Computed values

aluminium orthovanadate (P2/c) (at 3 GPa) was studied in r2SCAN, where its static k value equals 31. Within SOGGA11, Ti4Ni4In2BiSb (I-4) (-1% biaxial strain in the (001) plane) is found to have a V/N of 18 Å3/atom. Within PBEsol, Ba6S5Te (C2/m) is found to have a lowest zone-center optical phonon frequency (negative if imaginary) of 61.90 cm⁻¹, a ⟨ε∞⟩ of 5.262 and an isotropically averaged refractive index n(λ → ∞) of 2.294. GaInF4 (C2/c) was studied in HSE03+SOC (remark: doubtful), where its directional harmonic mean hole mass ⟨1/mh*⟩⁻¹ equals 1.044 m₀. Within HSE06, W6SiAs (Pm-3) is found to have a density of states within about 0.2 eV of the Fermi energy of 0.397 states/eV per atom. Within r2SCAN+D3(BJ)-ATM, Na2Ba2BiSb (P-4m2) is found to have an effective mass of electrons of 0.21 m₀. Ba4ZrSnO8 (Cmmm) was studied in PET-OMat-S (machine-learned potential), where its V/N equals 17 Å3/atom. Within evGW0@r2SCAN, MgO (Fm-3m) (+2% uniaxial strain along [001], other dimensions held) is found to have a theoretical VBM–CBM gap of 7.9 eV. When unstrained MgO (rock salt, Fm-3m) is measured, the band gap is 7.83 eV. Within r2SCAN, Sc2HgAl (P4/mmm) is found to have a mass per unit volume of 6.454 g/cm^3, an average nearest-neighbor distance ⟨dNN⟩ of 2.971 angstrom and an average distance from Hg to its 8 nearest neighbors of 3.016 angstrom. Within r2SCAN+D3(BJ), Al3VO4Cl4 (Fmm2) (on the lattice of Sc3VO4Cl4) is found to have a lowest zone-center optical phonon frequency (negative if imaginary) of 67.94 cm⁻¹. Zr2SnS2Se4 (P3m1) was studied in LDA (remark: doubtful: the gap is so narrow that the bands may be inverted), where its directional harmonic mean hole mass ⟨1/mh*⟩⁻¹ equals 0.259 m₀. In2GaAsSb2 (P3m1) was studied in SevenNet-0+D3(BJ) (machine-learned potential), where its V/N equals 31 Å3/atom. Ag2CdGeSe2Te2 (Fmm2) was studied in PBEsol, where its incompressibility equals 51 GPa. Within r2SCAN+D3(BJ), zinc monosulfide (P63mc) (+3% biaxial strain in the (0001) plane) is found to have a strain energy per atom of 17.08 meV atom⁻¹ and an average of the two in-plane principal stresses (tension taken as positive) of 4.554 GPa. Within PBEsol, Mg2CdZnSe4 (P-4m2) (+2% biaxial strain in the (110) plane, other dimensions held) is found to have a static k value of 9. Within r2SCAN, Ba3Lu2O7 (I4/mmm) (at 3 GPa) is found to have a density of states within about 0.4 eV of the Fermi energy of 0.797 states/eV per atom. Within GAM, Pt4Pd4ZnAg (C2/m) is found to have a density of states within about 0.4 eV of the Fermi energy of 1.347 states/eV per atom and an enthalpy of mixing ΔH_mix from the Immm end members Pt2Pd2Zn and Pt2Pd2Ag of 2.009 meV atom⁻¹. chalcopyrite InGaP2 (I-42d) was studied in WC (remark: doubtful: it includes the strain energy of another functional's geometry), where its energy per atom referenced to the P-4m2 structure equals -11.46 meV atom⁻¹. In5Ga2P7 (I-4m2) was studied in PBEsol, where its E_f equals -0.2 eV per atom. Within r2SCAN, MgZrPtAg (F-43m) is found to have a density of states within about 0.2 eV of the Fermi energy of 0.642 states/eV per atom, an average Fermi velocity of 4.512 10⁵ m/s, an arithmetic mean of the Voigt and Reuss shear moduli of 37.24 GPa, an isotropic Young's modulus in the Voigt–Reuss–Hill (VRH) scheme of 102.1 GPa, a second-order elastic constant C11 of 164.4 GPa and a second-order elastic constant C12 of 115.1 GPa. Mg2CdBN3 (P63/mmc) (on the lattice of Mg2ZnBN3) was studied in r2SCAN, where its average nearest-neighbor distance ⟨dNN⟩ equals 1.738 angstrom and its ⟨dNN⟩ (Cd site, 3-fold coordination) equals 1.988 angstrom. Within HISS, D022 VPd3 (I4/mmm) (+2% biaxial strain in the (001) plane, other dimensions held) is found to have a theoretical VBM–CBM gap of 0.0 eV. Within HSE06, Sr2PtPd3 (R-3m) is found to have a density of states within about 0.2 eV of the Fermi energy of 0.301 states/eV per atom, an arithmetic mean of the Voigt and Reuss shear moduli of 37.85 GPa, an isotropic Young's modulus in the Voigt–Reuss–Hill (VRH) scheme of 99.94 GPa, a second-order elastic constant C11 of 144.5 GPa, a second-order elastic constant C12 of 66.05 GPa and a second-order elastic constant C13 of 62.87 GPa. MgWRh2 (P4/mmm) was studied in HSE06, where its lowest zone-center optical phonon frequency (negative if imaginary) equals 132.1 cm⁻¹. Ti2Pt3 (C2/m) was studied in SevenNet-l3i5 (machine-learned potential), where its incompressibility equals 194 GPa. YAlN2 (P3m1) (+3% uniaxial strain along [1-100], other dimensions held) was studied in LDA, where its theoretical VBM–CBM gap equals 1.7 eV. Within optPBE-vdW, Zn2GaPN4 (I-4) (+3% biaxial strain in the (001) plane) is found to have a strain energy per atom of 13.38 meV atom⁻¹ and an average of the two in-plane principal stresses (tension taken as positive) of 6.310 GPa. Within HSE06, SrPdF6 (Fm-3m) (+3% biaxial strain in the (001) plane, other dimensions held) is found to have a theoretical VBM–CBM gap of 4.4 eV. Within PET-OMAD-S (machine-learned potential), MgZnLa4N4 (Cmmm) is found to have a θD from the mean sound velocity of 297.1 K. Within r2SCAN, YInSc2Al2N6 (Cm) is found to have a smallest first-neighbour distance of indium of 2.255 angstrom and a longest In bond length in the first coordination shell of 2.382 angstrom. cobalt monoboride (Cmcm) was studied in r2SCAN (remark: without LO-TO splitting), where its highest optical phonon frequency at Γ equals 711 cm⁻¹. Within PBEsol, Ta2NiSi2 (Immm) is found to have a density of states within about 0.2 eV of the Fermi energy of 0.248 states/eV per atom, an arithmetic mean of the Voigt and Reuss shear moduli of 139.0 GPa, an isotropic Young's modulus in the Voigt–Reuss–Hill (VRH) scheme of 347.2 GPa, a Poisson's ratio from the Hill-averaged bulk and shear moduli of 0.249, a longitudinal sound velocity vl (polycrystalline) of 6.030 km/s and an isotropic aggregate VS of 3.484 km/s.